Computed values

compound & symmetry & system & method & remark & result & expt. \\
\hline
cubic SrF2 & - & - & PBE+D4 & without LO-TO splitting & ω_max(Γ) 279 cm^-1 & highest zone-centre phonon = 383 cm⁻¹ (fluorite, 300 K) \\
NbScSi2 & Pmc21, No. 26 & -1% biaxial strain in the (001) plane & PW91 & - & density of states N(E) averaged over approximately EF ± 0.2 eV 0.267 states/eV per atom & - \\
MoSeTe & - & two-dimensional crystal, +1.2% biaxial strain in its plane & GGA-PBEsol & - & elastic strain energy 3.446 meV atom⁻¹; average in-plane stress (tensile positive) 1.448 N/m & - \\
CrAgTe2 & R3m, No. 160 & +2% biaxial strain in the (0001) plane & GGA-PBE & - & relative change in the (0001) interplanar spacing -1.838 % & - \\
Ba2Ni2OS2F2 & I4/mmm & - & PET-OMat-S (machine-learned potential) & without LO-TO splitting & ω_max(Γ) 414 cm^-1 & - \\
Ge2Y2Te5 & P-3m1, No. 164 & +3% biaxial strain in the (0001) plane & rev-vdW-DF2 & - & average volume per atom 32.0 Å³ per atom & - \\
cubic MgRbF3 & - & - & GW (G₀W₀@PBEsol) & - & theoretical Eg (direct) 11.42 eV & - \\
wurtzite InAs & - & +1.5% shear strain between [1-100] and [11-20] & GGA-PBEsol & - & minimum optical phonon frequency ω_min at the Γ point (imaginary modes negative) 38.62 cm^-1 & - \\
KSbO3 & R-3 & +6.75% shear strain between [0001] and [11-20] & HSE06+D3(BJ)-ATM & - & theoretical Eg (direct) 4.384 eV & - \\
ReWSe3Te & P3m1, No. 156 & - & LDA+SOC & - & density of states N(E) averaged over approximately EF ± 0.2 eV 0.474 states/eV per atom & - \\
ordered Mg0.5Cd0.5C6 & P6/mmm, No. 191 & - & GGA-PBEsol & doubtful & lattice parameter c 10.38 Å; mean Mg-site bond distance (CN = 12) 2.354 Å & - \\
Na5PH2 & P4/mmm, No. 123 & - & HSE06@PBE & - & theoretical Eg 1.06 eV & - \\
HT-clinoenstatite MgSiO3 & - & +1% uniaxial strain along [001] & PBEsol0 & - & theoretical Eg (direct) 7.035 eV & unstrained MgSiO3 (enstatite, Pbca): band gap = 8.8 eV (300 K, normal-incidence specular reflectance) \\
TaO2 & Pa-3, No. 205 & on the lattice of RuO2 & MACE-MPA-0 (machine-learned potential) & - & isotropic shear modulus μ (Hill approximation) 45.66 GPa; E_VRH 132.2 GPa; elastic stiffness coefficient c11 529.7 GPa; elastic stiffness coefficient c12 375.1 GPa; elastic stiffness coefficient c44 31.63 GPa; Poisson's ratio (Voigt–Reuss–Hill average) 0.448 & - \\
SrCaHfAlO6 & F-43m & -4.5% biaxial strain in the (001) plane & rVV10 & - & average volume per atom 11.8 Å³ per atom & - \\
ZnCd5S5Se & P31m, No. 157 & - & GGA-PBEsol & - & formation enthalpy -0.65 eV atom⁻¹ & - \\
Cu5Ni4Pt & P4/mmm, No. 123 & - & GGA-PBEsol & - & magnetic moment 0.11 μB/atom & - \\
Pd2LaP2 & I4/mmm, No. 139 & - & GGA-PBE & - & density of states N(E) averaged over approximately EF ± 0.2 eV 0.287 states/eV per atom & - \\
VTaC2 & R-3m & - & GGA-PBE & - & density of states N(E) averaged over approximately EF ± 0.2 eV 0.415 states/eV per atom; average vF 4.842 10⁵ m/s & - \\
21R-SiC & R3m, No. 160 & +4.5% uniaxial strain along [0001] & GGA-PBEsol & - & average volume per atom 10.7 Å³ per atom & unstrained SiC (P3m1): volume = 10.34 Å³/atom (diffraction) \\
WVN2Se2 & P4/mmm, No. 123 & - & PBE+D3(BJ) & - & average volume per atom 14.0 Å³ per atom & - \\
SnZrBa2O6 & Fm-3m, No. 225 & - & RPBE & - & average volume per atom 15.2 Å³ per atom & - \\
InBAsSb & R3m, No. 160 & at 1 GPa & RPBE & - & density of states N(E) averaged over approximately EF ± 0.2 eV 0.392 states/eV per atom & - \\
delafossite AlAgO2 & R-3m, No. 166 & -2.4% uniaxial strain along [0001] & GGA-PBEsol & - & elastic strain energy 9.898 meV atom⁻¹; σ_uniaxial (tensile > 0) -11.99 GPa & - \\